Zr2HfO in C2, P = 9 GPa by PBEsol -> atomic volume 16.3 Å3/atom
C15 Ni2Pu in Fd-3m by AM05 (remark: doubtful: the run may have ended in a false, metastable or unconverged electronic or spin state) -> atomic volume 12.9 Å3/atom [experiment: volume = 15.29 Å³/atom (diffraction)]
CH4N2S in Pmc21 by r2SCAN+D3(BJ) -> atomic volume 10.6 Å3/atom
cubic ScB12, P = 4.5 GPa by MACE-MPA-0 (machine-learned potential) -> atomic volume 7.7 Å3/atom [experiment: ScB12 (Fm-3m) at ambient pressure: volume = 7.80 Å³/atom (diffraction)]
Pt2Mo2Se5Te3 in Pm by rev-vdW-DF2 -> atomic volume 22.7 Å3/atom
C22H24S2 in P-1, P = 2 GPa by PET-OMAD-S+D3(BJ) (machine-learned potential) -> atomic volume 7.8 Å3/atom [experiment: C22H24S2 (P-1) at ambient pressure: volume = 9.79 Å³/atom (300 K, diffraction)]
Zn2CdSnO4 in Imm2 by r2SCAN -> atomic volume 16.1 Å3/atom
Rh5Ge in C2/m, (001) in-plane biaxial strain of -1.5% by PBEsol -> atomic volume 13.4 Å3/atom
AlGa2P3 in C222 by r2SCAN -> atomic volume 20.3 Å3/atom
Fe3N8 in R-3m, magnetic configuration: parallel by PBEsol -> atomic volume 8.8 Å3/atom
Mg3Cd3Se2Te4 in Cm by HSE06 -> atomic volume 32.2 Å3/atom
C10H12O8 in P-1, P = 2 GPa by r2SCAN+D3(BJ) -> atomic volume 8.4 Å3/atom [experiment: C10H12O8 (P-1) at ambient pressure: volume = 9.93 Å³/atom (295 K, diffraction)]
Mn2PbMgTe4 in R3m by MACE-MPA-0 (machine-learned potential) (remark: not the ground state) -> atomic volume 36.4 Å3/atom
BaSrSTe in R3m by PBEsol -> atomic volume 33.7 Å3/atom
C12H10Cl2HgN2O4 in P-1, P = 0.5 GPa by r2SCAN+D3(BJ) -> atomic volume 10.7 Å3/atom [experiment: C12H10Cl2HgN2O4 (P-1) at ambient pressure: volume = 11.63 Å³/atom (298 K, diffraction)]
La8W2Te4SeS in C2/m by r2SCAN -> atomic volume 31.9 Å3/atom
AsS in C2/m by HSE06+D3(BJ) -> atomic volume 22.5 Å3/atom [experiment: AsS (P21/c): volume = 25.21 Å³/atom (diffraction)]
NiNbTa in P4/nmm by LAK -> atomic volume 16.2 Å3/atom
Pd2W3 in I4/mmm, (110) in-plane biaxial strain of +1% by EAM (force field) -> atomic volume 17.0 Å3/atom
zircon-type ZrSiO4 by r2SCAN -> atomic volume 11.0 Å3/atom [experiment: volume = 10.94 Å³/atom (diffraction)]
FeCo4Sn in C2/m by PBEsol -> atomic volume 11.9 Å3/atom
Zr2Hf2SSe7 in P3m1, (0001) in-plane biaxial strain of +3% by r2SCAN+rVV10 -> atomic volume 26.2 Å3/atom
AuNb8 in I4/mmm, (001) in-plane biaxial strain of -1% by GFN1-xTB (tight binding) -> atomic volume 17.9 Å3/atom
CrNa6S4 in P63mc by PET-OMat-S (machine-learned potential) -> atomic volume 22.1 Å3/atom